DFT results

- F6 Mg1 Ti1 in R-3, #148: r²SCAN+U average volume per atom 13.2 Å³ per atom
- Li3 O4 Tc1 in Cmmm, #65: DFT-r2SCAN ρ 4.35 g/cm^3, cohesive energy per atom 4.76 eV per atom
- ordered K0.5Na0.5MnO2 in Pmmn, #59: r²SCAN+rVV10 formation energy per atom -2.06 eV per atom
- RhPSe in P213: r²SCAN+rVV10 ρ 7.21 g/cm^3, ΔE vs. competing phases 19 meV atom⁻¹, cohesive energy per atom 4.78 eV per atom [measured: density 7.26 g/cm³ (pyrite type, 298 K, ordered, X-ray density)]
- O8 Pb3 V2 in R-3m, #166: DFT-r2SCAN ρ 7.49 g/cm^3, ΔE vs. competing phases 22 meV atom⁻¹, cohesive energy per atom 5.17 eV per atom
- Co4Be3B in Im-3m: DFT-PBE net magnetic moment μ 0.00 μB per atom
- Ba1 Co1 Cu1 O5 Y1 in P4mm, #99: DFT-r2SCAN largest local moment 2.57 μ_B, saturation magnetization 0.00 T, FM stabilisation energy against the most favourable competing order -176 meV per magnetic atom
- B2 Ca1 Cd1 O5 in P1, #1: r²SCANh calculated bandgap energy 4.65 eV
- Ac1 Rb1 S2 in R-3m, #166: DFT-HSE06 calculated bandgap energy 3.78 eV
- Cu1 Ir1 in P4/mmm, #123, no spin: DFT-PBE ρ 15.96 g/cm^3, cohesive energy per atom 5.40 eV per atom, DOS(EF) 0.73 per eV per atom
- Cs2 F6 Ni1 Pd1 in I4/mmm, #139: r²SCAN+U largest local moment 1.70 μ_B, saturation magnetization 0.00 T, FM stabilisation energy against the most favourable competing order -6 meV per magnetic atom
- Ba1 Co1 La1 O4 in I4mm, #107: r²SCAN+U (remark: the magnetic order is undecided) largest local moment 2.07 μ_B, saturation magnetization 0.24 T, abs(P(EF)) 100 %, FM stabilisation energy against the most favourable competing order 1 meV per magnetic atom
- Cd1 Ge1 Se4 Tl2 in I-42m, #121: DFT-r2SCAN net magnetic moment μ 0.00 μB per atom
- (HClO)(Cl2)·H2O in Cm, #8: rev-vdW-DF2 average volume per atom 17.2 Å³ per atom
- Cl2 Hg3 Te2 in I2_13, #199: DFT-HSE06 calculated minimum direct band gap 2.90 eV [measured: smallest direct gap 2.82 eV (295 K, absorption edge)]
- Tl2HgTiSe4 in Fddd: r²SCAN+rVV10 formation energy per atom -0.68 eV per atom
- As1 K3 in P6_3/mmc, #194: a fit to the RPA's screening (on r²SCAN's bands) screening wave vector 1.02 Å⁻¹
- Mo2 Re1 V1 in Immm, #71: DFT-r2SCAN ρ 12.08 g/cm^3, ΔE vs. competing phases 42 meV atom⁻¹, cohesive energy per atom 6.05 eV per atom, DOS(EF) 0.51 per eV per atom
- Sm3AgC in Pm-3m: the free ion's multiplets μ_eff (free f ion, 300 K) 1.6 μ_B
- Na3 O2 Tl1 in Pnma, #62: DFT-r2SCAN ρ 4.97 g/cm^3, ΔE vs. competing phases -31 meV atom⁻¹, cohesive energy per atom 3.08 eV per atom
- B2 K1 O6 Sb1 in Cc, #9: DFT-r2SCAN average volume per atom 12.3 Å³ per atom [measured: volume 12.15 Å³/atom (293 K, diffraction)]
- Be2 F2 O1 in P-6m2, #187: DFT-r2SCAN average volume per atom 8.7 Å³ per atom
- B1 Ca1 Fe1 O4 in Pm, #6: DFT-r2SCAN formation energy per atom -2.52 eV per atom
- Er7 Po2 Si2 in Imm2, #44: DFT-r2SCAN (remark: 4f moments left out) net magnetic moment μ 0.17 μB per atom
- TlHgAuSe2 in P2/c: HSE06+D3 calculated bandgap energy 0.61 eV
- Cr1 H2 Li3 O2 in I4/mmm, #139, transition: Néel: PBE+U linear response, Monte Carlo Néel temperature from linear-response theory 207 K
- Ca1 Hg1 O2 in R-3m, #166: DFT-PBE formation energy per atom -1.76 eV per atom
- B2 F7 Li1 in C2/m, #12: DFT-r2SCAN formation energy per atom -3.10 eV per atom
- F3 Fe2 O1 in C2/m, #12: r²SCAN+rVV10 formation energy per atom -2.28 eV per atom
- Cs1 F4 Ti1 in P4/nmm, #129: r²SCAN+U net magnetic moment μ 0.00 μB per atom
- ordered CsHgI2.5Br0.5 in P1, #1: DFT-r2SCAN average volume per atom 48.0 Å³ per atom
- Bi1 Eu1 Pt1 in Pnma, #62: DFT-PBE ρ 12.09 g/cm^3, ΔE vs. competing phases -16 meV atom⁻¹, cohesive energy per atom 4.16 eV per atom, DOS(EF) 0.94 per eV per atom